DFT results

formula & space group & measured & theory & remark & result \\
\hline
Li4AlSbO6 & C2 & - & DFT-HSE06 & - & computed minimum direct band gap 6.20 eV \\
Ba₃Ca₂Si₂N₆ & C2/c & - & DFT-HSE06 & - & computed minimum direct band gap 2.77 eV; computed band gap with SOC 2.63 eV \\
LiLa₂FeO₆ & R-3 & - & r²SCAN+U & - & computed minimum direct band gap 1.88 eV; computed band gap with SOC 1.71 eV \\
C-type Y₂O₃ & - & band gap = 5.6 eV (approximate value) & r²SCAN+U+rVV10 & - & computed minimum direct band gap 4.64 eV \\
Ag2ZnSiTe4 & I-42m & - & r²SCAN+rVV10 & - & computed minimum direct band gap 0.49 eV \\
CsSmGeSe₄ & P2₁2₁2₁ & band gap = 2.2 eV, band gap = 2.2 eV (orthorhombic) & HSEsol & 4f levels left out & computed minimum direct band gap 2.58 eV; computed band gap with SOC 2.47 eV \\
KInTe₂ & I-42d & - & DFT-HSE06 & - & computed minimum direct band gap 1.86 eV; computed band gap with SOC 1.72 eV \\
Ag₃In₂(PO₄)₃ & C2/c & - & DFT-HSE06 & - & computed minimum direct band gap 3.17 eV; computed band gap with SOC 3.08 eV \\
CaMn₂F₆ & P-31m & - & DFT-HSE06 & - & computed minimum direct band gap 5.07 eV \\
TbCl2F & C2/c & - & DFT-HSE06 & 4f levels left out & computed minimum direct band gap 6.28 eV \\
SrMgF4 & Cmc21 & - & DFT-HSE06 & - & computed minimum direct band gap 9.15 eV \\
beta-TaON & P21/c & smallest direct gap = 2.67 eV (powder, optical) & DFT-HSE06 & - & computed minimum direct band gap 3.38 eV \\
MgCd3S4 & P-43m & - & DFT-HSE06 & - & computed minimum direct band gap 2.70 eV; computed band gap with SOC 2.68 eV \\
Ba₂BiFeSe₅ & Pnma & - & DFT-HSE06 & - & computed minimum direct band gap 1.87 eV; computed band gap with SOC 1.73 eV \\
CaGa₄O₇ & C2/c & - & DFT-HSE06 & - & computed minimum direct band gap 4.52 eV \\
AgGaTe₂ & I-42d & band gap = 1.32 eV (chalcopyrite, 298 K, direct), band gap = 1.15 eV, density = 6.05 g/cm³ (chalcopyrite, X-ray) & DFT-HSE06 & - & computed minimum direct band gap 1.19 eV; computed band gap with SOC 0.97 eV; theoretical density 5.82 g/cm3; formation energy with respect to competing phases -61 meV/atom \\
Ba₂Sc₂O₅ & Ima2 & - & DFT-HSE06 & - & computed minimum direct band gap 4.21 eV; computed band gap with SOC 4.20 eV \\
Cr₅(PO₄)₄ & P-1 & - & r²SCAN+U+rVV10 & - & computed minimum direct band gap 1.33 eV \\
Rb3CuSe2 & R-3c & - & DFT-HSE06 & - & computed minimum direct band gap 2.85 eV \\
ZnGaAsS & R3m & - & DFT-HSE06 & - & computed minimum direct band gap 1.84 eV; computed band gap with SOC 1.73 eV; theoretical density 4.66 g/cm3; formation energy with respect to competing phases 39 meV/atom \\
Sr₇ZrSi₆O₂₁ & R-3 & - & DFT-HSE06 & - & computed minimum direct band gap 6.21 eV \\
Hf₂SnO₅ & Cmmm & - & DFT-r2SCAN & - & computed minimum direct band gap 1.70 eV \\
PbZrO₄ & P2/c & - & DFT-HSE06 & - & computed minimum direct band gap 3.52 eV \\
Te2SO7 & Pmn21 & density = 4.61 g/cm³ (calculated from X-ray cell) & HSE06+D3 & - & computed minimum direct band gap 5.04 eV; computed band gap with SOC 4.83 eV; theoretical density 4.69 g/cm3; formation energy with respect to competing phases -45 meV/atom \\